| Crystal | Space group | System | Theory | Remark | Result | experiment |
|---|---|---|---|---|---|---|
| orthorhombic AgInTe2 | Pmn21 | - | PBEsol | - | computed energy gap 0.00 eV | AgInTe2 (chalcopyrite, I-42d): band gap 0.96 eV |
| tetragonal UCo2Ni2Sn | P-4m2 | 2 + 2 superlattice | PBEsol | - | reflectance at 589 nm 57.62 %; refractive index n (λ = 589 nm) 3.984; extinction coefficient κ (λ = 589 nm) 3.572; refractive index n (λ = 193 nm) 1.286; extinction coefficient κ (λ = 193 nm) 2.382 | - |
| tetragonal MgPbP2 | I-42d | - | HSE06 | - | unit-cell edge length a 5.952 Å; lattice parameter c 11.84 Å; mass density 4.649 g/cc; avg. NN distance rNN 2.559 Å; average distance from Mg to its 4 nearest neighbors 2.546 Å | - |
| 2H-SiC | P63mc | - | r2SCAN+D3(BJ) | - | cell volume per atom 10.2 Å3/atom | volume 10.34 Å³/atom (diffraction) |
| MnFeNi4Ga2 | P4/mmm | - | r2SCAN | - | enthalpy of formation -0.33 eV/atom | - |
| monoclinic TiSnSe4 | C2/m | - | HSE06+D3(BJ) | - | density of states N(E) averaged over approximately EF ± 0.4 eV 0.193 states/eV per atom | - |
| monoclinic V2CoIrNi2Si6 | Pc | 2 + 2 superlattice | r2SCAN | - | hole effective mass (harmonic mean over directions) 1.666 m0 | - |
| trigonal NaAgCdSeS | P3m1 | 2 + 2 superlattice | r2SCAN | - | enthalpy of formation -0.74 eV/atom | - |
| TiPdAu | Cmmm | 1 + 1 superlattice | LDA | doubtful: it includes the strain energy of another functional's geometry | enthalpy of formation -0.60 eV/atom | - |
| InSnBi | P3m1 | - | PBEsol | - | density of states N(E) averaged over approximately EF ± 0.4 eV 0.521 states/eV per atom | - |
| zeta′-Au5Sn | - | - | SevenNet-0 (machine-learned potential) | doubtful: it relaxed to a cell whose proportions differ from the given one's by over 8% | cell volume per atom 19.2 Å3/atom | volume 17.88 Å³/atom (diffraction) |
| B1 KBr | - | - | PET-OMat-S+D3(BJ) (machine-learned potential) | - | enthalpy of formation -2.01 eV/atom | formation enthalpy -394 kJ/mol (298 K) |
| orthorhombic NbPd2 | Immm | - | r2SCAN | - | cell volume per atom 15.6 Å3/atom | - |
| tetragonal ZrCuGeP | P4/nmm | - | PBEsol | - | enthalpy of formation -0.78 eV/atom | - |
| tetragonal CrFeIr6 | P4/mmm | 1 + 1 superlattice | PBEsol | - | computed energy gap 0.00 eV | - |
| tetragonal Li2Cd2Ag | P4/m | 1 + 1 superlattice | MS-PBEl | - | enthalpy of formation -0.24 eV/atom | - |